First-principles data

formula, symmetry, case, theory, remark, calculated smallest valence-to-conduction band gap at the same k-point [eV], measured
MgCdZn2S4, R3m, -, DFT-HSE06, -, 2.802, -
magnesium metasilicate, "Cmcm, no. 63", on the lattice of MgGeO3, DFT-HSE06, -, 5.552, "unstrained MgSiO3 (enstatite, Pbca): band gap 8.8 eV (300 K, normal-incidence specular reflectance)"
Mg2 S4 Se1 Zn3, "Imm2, no. 44", -, DD-r2SCANH, -, 4.133, -
chalcopyrite zinc silicon arsenide, "I4̄2d, no. 122", at 3 GPa, GW (G0W0 from r2SCAN), -, 1.613, "ZnSiAs2 (chalcopyrite, I-42d) at ambient pressure: smallest direct gap 2.12 eV (300 K, A transition, pseudodirect material)"
TiO2(B), C2/m, +0.5% uniaxial strain along [001], DFT-HSE06, -, 4.580, "unstrained TiO2 (anatase, I41/amd): smallest direct gap 3.98 eV (experiment quoted from earlier work)"
Hg1 Mg2 Te6 Zn3, "P3m1, no. 156", -, DFT-PBEsol, -, 0.521, -
Se2O, C2, -, rVV10, doubtful: it relaxed to a cell whose proportions differ from the given one's by over 8%, 1.292, -
La1 O2, "Immm, no. 71", -, mTASK, -, 4.775, -